First-principles data

Calculations on Al5AsO12SiSr4 [I-4] with HSE06 hybrid DFT yield a calculated band gap of 2.2 eV. With HSE06 hybrid DFT, we obtain for AsPd2Pt [I-4] a calculated band gap of 0.0 eV. With HSE06 hybrid DFT, we obtain for Mg2InSbO6 [R3] a calculated band gap of 4.4 eV. Calculations on Mg2N4SiSn [Pc] with an optimally tuned hybrid with spin-orbit coupling yield a calculated band gap of 4.2 eV. With r2SCAN meta-GGA, we obtain for AgBaScTe3 [Cmcm] a calculated band gap of 0.7 eV. With G0W0 with spin-orbit coupling, we obtain for GeSe [Pmn2_1] a calculated band gap of 1.0 eV. In the lab, GeSe (orthorhombic, Pnma) shows a band gap of 1.16 eV. Calculations on Cl4I2LaY [C2] with HSE06 hybrid DFT yield a calculated band gap of 4.7 eV. With r2SCAN meta-GGA, we obtain for AuRhSn4 [P4/mmm] a calculated band gap of 0.0 eV. Calculations on half-Heusler NiSnZr with HSE06 hybrid DFT yield a calculated band gap of 0.6 eV. As measured, it has a band gap of 0.46 eV (activation of high-temperature resistivity). Calculations on BeGeInN3 [Cc] with HSE06 hybrid DFT yield a calculated band gap of 3.0 eV. Calculations on FO47Sn15TcZr8 [P1] with HSE06 hybrid DFT yield a calculated band gap of 2.0 eV. Calculations on AlBr [F-43m] with DD-r2SCANH with spin-orbit coupling yield a calculated band gap of 2.7 eV. With r2SCAN meta-GGA, we obtain for Cd3Li6MgO12Sb2 [P2] a calculated band gap of 2.5 eV. With HSE06 hybrid DFT, we obtain for Sr3Th2Sn2As6 [R-3m] a calculated band gap of 0.1 eV. With DD-r2SCANH with spin-orbit coupling, we obtain for MgO13Te6 [R-3] a calculated band gap of 4.9 eV. With r2SCAN meta-GGA, we obtain for C2S2Ti3 [R-3m] a calculated band gap of 0.0 eV.